[HSE06] AgW₄ (space group I4/m), Au incorporated on the Ag sublattice (AuAg), 1 in 5: average DOS within approximately ±0.4 eV of the Fermi level = 0.562 states/eV per atom
[rev-vdW-DF2] Hf₂Se₇Te₃Zr₃ (space group P1), As incorporated on the Se sublattice (AsSe) (site 4 of 7), 1 in 14: average DOS within approximately ±0.4 eV of the Fermi level = 0.191 states/eV per atom
[HISS] Cu₂O₃Sr (space group Cmmm), H incorporated on the O sublattice (HO) (6-fold site), 1 in 18: average DOS within approximately ±0.4 eV of the Fermi level = 0.212 states/eV per atom
[r2SCAN] Mg9InGa2 (space group P4/mmm): average DOS within approximately ±0.4 eV of the Fermi level = 0.370 states/eV per atom
[SOGGA11] CoPd₆Sb (space group P4/mmm): average DOS within approximately ±0.4 eV of the Fermi level = 1.133 states/eV per atom, spin polarization around the Fermi energy = -43.32 %, highest spin moment of any atom = 2.141 μ_B
[HSE06] Zr2In9 (space group P-3m1): average DOS within approximately ±0.4 eV of the Fermi level = 0.370 states/eV per atom
[rev-vdW-DF2] Mo₂NbSe₈Ti (space group Pmm2), P incorporated on the Se sublattice (PSe) (next to 1 Mo and 2 Ti), 1 in 16: average DOS within approximately ±0.4 eV of the Fermi level = 0.487 states/eV per atom
[HSE12s] Nb₃Si₂ (space group P4/mbm), Ti incorporated on the Nb sublattice (TiNb) (6-fold site), 1 in 18: average DOS within approximately ±0.4 eV of the Fermi level = 0.434 states/eV per atom
[TM] AlCa₃Mg₂ (space group Cmmm), neutral missing Ca atom (VCa) (next to 3 Al, 6 Ca and 5 Mg), 36-atom cell: average DOS within approximately ±0.4 eV of the Fermi level = 0.725 states/eV per atom
[GFN1-xTB (tight binding)] CSi₆ (space group R3m), neutral missing Si atom (VSi) (site 10 of 12), 42-atom cell: average DOS within approximately ±0.4 eV of the Fermi level = 0.262 states/eV per atom
[LDA] CoCu₂O₂S₂Sr₂ (space group I4/mmm): average DOS within approximately ±0.4 eV of the Fermi level = 0.415 states/eV per atom, spin polarization around the Fermi energy = -67.79 %, highest spin moment of any atom = 1.624 μ_B [measured: ordered moment 3.8 μB (for Co, 5 K, powder neutron diffraction)]
[WC] Ag₃Br₂Cl₂ (space group P1̄), S incorporated on the Br sublattice (SBr), 1 in 10: average DOS within approximately ±0.4 eV of the Fermi level = 0.513 states/eV per atom